Computed values

rock-salt barium sulfide
functional: MACE-MPA-0 (machine-learned potential)
E_f: -2.08 eV atom⁻¹
experiment: formation enthalpy -460 kJ/mol (298 K, tabulated standard enthalpy)

ZnSiSb2 [P3m1]
functional: SevenNet-0 (machine-learned potential)
E_f: 0.06 eV atom⁻¹

ordered Ta0.25Nb0.75C [R-3m], on the lattice of TaNb3N4
functional: DFT (r2SCAN)
near-Fermi-level density of states (DOS, window half-width ≈ 0.2 eV): 0.333 states/eV per atom

PdCoFe2 [Pmmm], -1.5% biaxial strain in the (010) plane
functional: DFT (PBEsol)
magnetic moment: 1.91 μ_B/atom

ordered In0.8Al0.2P0.2As0.8 [Cm], -2% biaxial strain in the (010) plane
functional: HSE06@PBE
computed bandgap energy: 0.91 eV

Al2PtCo [P4/mmm]
functional: DFT (PBEsol)
atomic volume: 12.8 Å^3/atom

AlGa2P2As [P3m1], -2% uniaxial strain along [1-100]
functional: MACE-MPA-0 (machine-learned potential)
E_strained − E_unstrained: 2.910 meV per atom
σ (uniaxial, tension positive): -2.111 GPa

ordered CdS0.4Se0.2Te0.4 [I-4m2], +2.4% uniaxial strain along [001]
functional: DFT (PBE)
E_strained − E_unstrained: 1.312 meV per atom
σ (uniaxial, tension positive): 0.596 GPa

Zr3Hf4N7 [R-3m]
functional: DFT (PBEsol)
E_f: -1.99 eV atom⁻¹

CrMoC2Te2 [P2/m]
functional: DFT-LDA
remark: doubtful: it includes the strain energy of another functional's geometry
E_f: 0.75 eV atom⁻¹

NbV4C5 [I4/mmm]
functional: PET-OMat-S (machine-learned potential)
B0: 274 GPa

SnZnO2 [P4mm]
functional: rev-vdW-DF2
elastic modulus C11: 92.06 GPa
elastic modulus C12: 84.70 GPa
elastic modulus C13: 7.76 GPa
elastic modulus C33: 17.06 GPa
elastic modulus C44: -4.77 GPa